Calculated properties

r2SCAN meta-GGA predicts that Cl6 Na2 Pb1 Sr1 (space group R3) has a calculated band gap of 4.79 eV. DFT (PBEsol) predicts that T′-La2CuO4 (space group I4/mmm) (-1% biaxial strain in the (001) plane) has an average volume per atom of 13.8 Å^3/atom. When unstrained La2CuO4 (Cmce) is measured, the volume is 13.63 Å³/atom (diffraction).